Task: estimate the PBEsol result for tantalum metal (Ta) [Fm-3m].
Answer: mean density of states in a window of roughly ±0.2 eV centred on EF 1.197 states/eV per atom and mean magnitude of the group velocity on the Fermi surface 5.743 10⁵ m/s

Task: estimate the PBEsol result for Al3CuCo2 [C2/m] (-3.6% (001) biaxial strain).
Answer: mean density of states in a window of roughly ±0.2 eV centred on EF 0.621 states/eV per atom, spin polarization P close to the Fermi level -21.91 % and max. atomic spin moment ms 0.497 μB

Q: What does PBE give for titanium monophosphide (TiP) [Fm-3m]?
A: The mean density of states in a window of roughly ±0.2 eV centred on EF is 0.660 states/eV per atom, the mean magnitude of the group velocity on the Fermi surface is 5.042 10⁵ m/s, the arithmetic mean of the Voigt and Reuss shear moduli is 82.90 GPa, the polycrystalline Young's modulus (Hill) is 206.9 GPa, the second-order elastic constant C11 is 326.5 GPa and the second-order elastic constant C12 is 41.65 GPa.

Task: estimate the PBEsol result for Mg3In [Pm-3m] (on the lattice of Ag3In).
Answer: mean density of states in a window of roughly ±0.2 eV centred on EF 0.348 states/eV per atom, mean magnitude of the group velocity on the Fermi surface 9.941 10⁵ m/s, ħω_p (directional average) 7.929 eV and mean ρ0 × λ over crystal directions 8.806 10⁻¹⁶ Ω m²

Task: estimate the PBEsol result for GaInAsSb [R3m] (-2% axial strain in the [0001] direction).
Answer: mean density of states in a window of roughly ±0.2 eV centred on EF 0.102 states/eV per atom, E(ε) − E(0) 3.010 meV atom⁻¹ and uniaxial stress σ (positive in tension) -1.692 GPa

Q: What does r2SCAN give for PtAu [R-3m]?
A: The mean density of states in a window of roughly ±0.2 eV centred on EF is 0.519 states/eV per atom and the mean magnitude of the group velocity on the Fermi surface is 7.234 10⁵ m/s.

Q: What does PBEsol give for HfBaO2 [R3m] (remark: doubtful)?
A: The mean density of states in a window of roughly ±0.2 eV centred on EF is 0.252 states/eV per atom.

Q: What does PBEsol give for lanthanum orthoferrite (LaFeO3) [Pm-3m] (3 GPa)?
A: The mean density of states in a window of roughly ±0.2 eV centred on EF is 0.482 states/eV per atom, the spin polarization P close to the Fermi level is -65.35 % and the max. atomic spin moment ms is 2.348 μB.
Measurements on LaFeO3 (orthorhombic perovskite, Pnma) at ambient pressure find an ordered moment of 3.9 μB (for Fe).

Task: estimate the PBEsol result for MoNb7 [Pm-3] (fixed W7Mo cell).
Answer: mean density of states in a window of roughly ±0.2 eV centred on EF 1.190 states/eV per atom

Q: What does WC give for Nb2BiSbS4 [P-3m1] (fixed BiNb2AsS4 cell) (remark: doubtful)?
A: The mean density of states in a window of roughly ±0.2 eV centred on EF is 0.207 states/eV per atom.

Q: What does PBEsol give for Pt3PdGeSi3 [Pm] (+3% biaxial strain in the (100) plane)?
A: The mean density of states in a window of roughly ±0.2 eV centred on EF is 0.299 states/eV per atom, the E(ε) − E(0) is 21.64 meV atom⁻¹ and the avg. in-plane stress (+ = tension) is 7.411 GPa.

Q: What does PW91 give for Cu3AsSe4 [I-42m] ((100)-plane biaxial strain: +1.5%, cell clamped out of plane)?
A: The mean density of states in a window of roughly ±0.2 eV centred on EF is 0.480 states/eV per atom.

Task: estimate the AM05 result for NbTa2TiC4 [C2/m].
Answer: mean density of states in a window of roughly ±0.2 eV centred on EF 0.328 states/eV per atom

Task: estimate the PBE result for VNbP2 [Imm2] (-1.5% (001) biaxial strain) (remark: doubtful).
Answer: mean density of states in a window of roughly ±0.2 eV centred on EF 0.256 states/eV per atom

Task: estimate the PBEsol result for Pd3Ti2 [Cmcm].
Answer: mean density of states in a window of roughly ±0.2 eV centred on EF 0.804 states/eV per atom

Task: estimate the PBEsol result for trinickel aluminide (Ni3Al) [Pmmn] (fixed Cu3Al cell).
Answer: mean density of states in a window of roughly ±0.2 eV centred on EF 1.357 states/eV per atom

Q: What does WC give for Ir3PtGeSi3 [Pm] (under uniaxial strain of +2.4% in the [010] direction, other dimensions fixed)?
A: The mean density of states in a window of roughly ±0.2 eV centred on EF is 0.302 states/eV per atom.

Task: estimate the PBEsol result for NiCu2Co [P3m1].
Answer: mean density of states in a window of roughly ±0.2 eV centred on EF 0.913 states/eV per atom, mean magnitude of the group velocity on the Fermi surface 3.197 10⁵ m/s, spin polarization P close to the Fermi level -62.17 % and max. atomic spin moment ms 1.604 μB

Task: estimate the PW91 result for PtIrMo4Nb2 [Pm] (+1.6% axial strain in the [010] direction).
Answer: mean density of states in a window of roughly ±0.2 eV centred on EF 1.192 states/eV per atom, E(ε) − E(0) 4.958 meV atom⁻¹ and uniaxial stress σ (positive in tension) 5.979 GPa

Q: What does PBEsol give for a sheet of TiSSe (on the lattice of MoSSe)?
A: The mean density of states in a window of roughly ±0.2 eV centred on EF is 0.443 states/eV per atom.

Q: What does rev-vdW-DF2 give for VBiSnTe4 [R3m]?
A: The mean density of states in a window of roughly ±0.2 eV centred on EF is 0.513 states/eV per atom, the spin polarization P close to the Fermi level is 87.53 % and the max. atomic spin moment ms is 2.155 μB.

Q: What does LDA give for ZrSc2As2Se2 [Pmmm] (+2% (001) biaxial strain)?
A: The mean density of states in a window of roughly ±0.2 eV centred on EF is 0.387 states/eV per atom, the E(ε) − E(0) is 12.16 meV atom⁻¹ and the avg. in-plane stress (+ = tension) is 4.494 GPa.

Task: estimate the r2SCAN+rVV10 result for a 2D form of MnOBr.
Answer: mean density of states in a window of roughly ±0.2 eV centred on EF 0.339 states/eV per atom, spin polarization P close to the Fermi level 100 % and max. atomic spin moment ms 3.879 μB

Task: estimate the PBEsol result for VNb2N3 [P-3m1] (1.5 GPa).
Answer: mean density of states in a window of roughly ±0.2 eV centred on EF 0.596 states/eV per atom

Task: estimate the PBEsol result for Al3Ga2N2As3 [Cm].
Answer: mean density of states in a window of roughly ±0.2 eV centred on EF 0.055 states/eV per atom

Task: estimate the r2SCAN result for BiO2 [P42/mnm].
Answer: mean density of states in a window of roughly ±0.2 eV centred on EF 0.358 states/eV per atom

Q: What does PBEsol give for SnSi4C [P3m1]?
A: The mean density of states in a window of roughly ±0.2 eV centred on EF is 0.264 states/eV per atom.

Task: estimate the r2SCAN result for sodium disulfide (NaS) [P63/mmc].
Answer: mean density of states in a window of roughly ±0.2 eV centred on EF 1.939 states/eV per atom, mean magnitude of the group velocity on the Fermi surface 1.272 10⁵ m/s and structural energy difference relative to the P-62m form 675.5 meV atom⁻¹

Q: What does PBE give for SnInAu2Ni [P3m1] (1.5 GPa)?
A: The mean density of states in a window of roughly ±0.2 eV centred on EF is 0.415 states/eV per atom.

Q: What does PBEsol give for Nb3TaC2N2 [Pmm2] (+1% (001) biaxial strain)?
A: The mean density of states in a window of roughly ±0.2 eV centred on EF is 0.544 states/eV per atom, the E(ε) − E(0) is 4.745 meV atom⁻¹ and the avg. in-plane stress (+ = tension) is 7.026 GPa.

Q: What does r2SCAN give for HgTiNSb [P3m1] (at 4 GPa) (remark: doubtful)?
A: The mean density of states in a window of roughly ±0.2 eV centred on EF is 0.090 states/eV per atom.

Q: What does r2SCAN give for ordered Sn0.1Ge0.9 [Imm2]?
A: The mean density of states in a window of roughly ±0.2 eV centred on EF is 0.016 states/eV per atom.